Ni3 Pb1 in Pm-3m (on the lattice of Pt3Pb) was studied in HISS, where its lowest optical phonon at the zone centre (negative if imaginary) equals 44.95 cm⁻¹.
ordered Cs<sub>0.5</sub>K<sub>0.5</sub>Se<sub>3</sub>At in R3 was studied in DFT (PBEsol), where its lowest optical phonon at the zone centre (negative if imaginary) equals 12.30 cm⁻¹.
ZnSiN2 in R-3m was studied in WC, where its hole mass (harmonic mean over directions) equals 0.672 m_e.
B2 Ba1 Ge1 O6 in R-3 (-0.75% uniaxial strain along [0001]) was studied in TM, where its volume equals 12 Å³ per atom.
Within r2SCAN+D3(BJ)-ATM, ordered Sr<sub>0.75</sub>Ca<sub>0.25</sub>S in Cmmm is found to have a formation energy of -2.5 eV per atom.
Within hybrid DFT (HSE06), B2 Ga2 In1 Sb5 in R3m is found to have a formation energy of 0.2 eV per atom.
Within DFT (PBEsol), Br2 I1 Li1 in P6<sub>3</sub>/mmc (+2% uniaxial strain along [1-100], other dimensions held) is found to have a calculated band gap of 0.7 eV.
Bi1 Lu1 O4 in C2/c was studied in hybrid DFT (HSE06), where its formation energy equals -2.0 eV per atom.
Within MACE-MPA-0 (machine-learned potential), CdHg2ZnTe2S2 in Cm is found to have a shear modulus (Hill average) of 14.58 GPa, a Young's modulus (Hill average) of 38.95 GPa, a highest zone-centre vibration of the computed cell of 243.6 cm⁻¹, an energy of mixing from CdHg2ZnTe4 and CdHg2ZnS4 in the Cm structure of 48.52 meV/atom, a Poisson's ratio (Hill average) of 0.336 and a longitudinal speed of sound in a polycrystal of 3.071 km/s.
θ-TaN was studied in PET-MAD-S 1.6 (machine-learned potential), where its lowest optical phonon at the zone centre (negative if imaginary) equals 496.4 cm⁻¹.
Within MACE-MPA-0+D3(BJ) (machine-learned potential), Ge1 La1 N1 O2 in Imma is found to have a lowest optical phonon at the zone centre (negative if imaginary) of 82.56 cm⁻¹.
fcc Ir in Fm-3m (-2.25% uniaxial strain along [111]) was studied in DFT (PBEsol), where its resistivity from phonons at 300 K (in the basal plane) equals 4.123 μΩ cm, its resistivity from phonons at 300 K (along c) equals 4.221 μΩ cm, its electron-phonon coupling constant λ equals 0.392 and its electrons' mean free path at 300 K equals 9.442 nm. When unstrained Ir (Fm-3m) is measured, the resistivity is 5.1 μΩ cm (295 K, residual resistivity subtracted) and the electron–phonon coupling constant is 0.34 (by McMillan's formula). When unstrained Ir (fcc, Fm-3m) is measured, the resistivity is 5.3 μΩ cm (273 K).
MgZnCdSe2Te in P1 was studied in sX-LDA (remark: doubtful: it includes the strain energy of another functional's geometry), where its energy of mixing from MgZn2Se2Te and MgCd2Se2Te in the Cm structure equals 1.399 meV/atom.
Within DFT (r2SCAN), Ni1 Pd2 Sn4 in R-3m is found to have a volume of 20 Å³ per atom.
Li1 O8 in P-1 was studied in rVV10, where its formation energy equals -0.4 eV per atom.
ordered ZnGeP<sub>1.5</sub>Sb<sub>0.5</sub> in C2 was studied in MS0, where its calculated band gap equals 1.1 eV.
Within DFT-LDA, Al1 O1 Sr3 in Pm-3m is found to have a Poisson's ratio (Hill average) of 0.260, a longitudinal speed of sound in a polycrystal of 4.644 km/s, a transverse speed of sound in a polycrystal of 2.644 km/s and an elastic Debye temperature of 296.4 K.
Cu2 Ge1 Hg1 Se2 Te2 in Fmm2 (-0.8% biaxial strain in the (010) plane) was studied in hybrid DFT (HSE06), where its energy relative to the unstrained cell equals 1.049 meV/atom and its mean in-plane stress, positive in tension equals -0.809 GPa.
Within DFT (r2SCAN), Ga6BAs7 in R3m (on the lattice of Al6BAs7) (remark: without LO-TO splitting) is found to have a highest zone-center phonon frequency of 629 cm⁻¹.
Ba1 Co1 P2 Pt1 in I-4m2 (on the lattice of BaCoNiP2) was studied in DFT (PBEsol), where its density of states within about 0.2 eV of the Fermi level equals 0.661 states/eV per atom, its spin polarisation near the Fermi level equals 14.49 % and its largest spin moment on one atom equals 0.553 μB.
Within DFT-LDA, ordered Sn<sub>0.1</sub>Ge<sub>0.3</sub>Si<sub>0.6</sub> in R3m (+2.4% biaxial strain in the (0001) plane) is found to have an energy relative to the unstrained cell of 13.18 meV/atom and a mean in-plane stress, positive in tension of 3.864 GPa.
ordered Rb<sub>0.5</sub>K<sub>1.5</sub>NaAs in P3m1 (-1% uniaxial strain along [11-20]) was studied in DFT (r2SCAN), where its volume equals 33 Å³ per atom.
Ag1 Ga1 Pt2 in I4/mmm (on the lattice of MgPt2Ga) was studied in mBEEF, where its density of states within about 0.2 eV of the Fermi level equals 0.247 states/eV per atom and its mean Fermi velocity equals 10.22 10⁵ m/s.
Nb2IrCo3 in R-3m was studied in DFT (PBEsol), where its elastic constant C33 equals 436.9 GPa, its elastic constant C44 equals 122.9 GPa, its Poisson's ratio (Hill average) equals 0.295, its longitudinal speed of sound in a polycrystal equals 6.179 km/s, its transverse speed of sound in a polycrystal equals 3.329 km/s and its elastic Debye temperature equals 469.2 K.
Within DFT (r2SCAN), Pb2SeS in C2/m is found to have a lowest optical phonon at the zone centre (negative if imaginary) of 19.30 cm⁻¹.
Co1 In2 Pd1 in Fm-3m was studied in DFT-LDA, where its formation energy equals -0.2 eV per atom.
Within DFT (PBEsol), Cu2 Sn2 Y1 Zr1 in P-6m2 is found to have a calculated band gap of 0.0 eV.
Within PBEsol+SOC, Al2 As1 In2 N3 in R3m is found to have a calculated band gap of 0.0 eV.
Within DSH, Ag1 Al1 Se2 in P-4m2 is found to have a calculated band gap of 2.3 eV. As measured, Ag1 Al1 Se2 (I-42d) has a band gap of 2.55 eV.
Within DFT (PBEsol), Ba2 La1 O6 Ta1 in C2/m (at 2.5 GPa) is found to have a volume of 16 Å³ per atom.
Within r2SCAN+SOC, Ag1 In2 Ni3 in P6/mmm is found to have a volume of 17 Å³ per atom.
Ga5NAs4 in I-4 was studied in r2SCAN+SOC, where its hole mass (harmonic mean over directions) equals 0.133 m_e.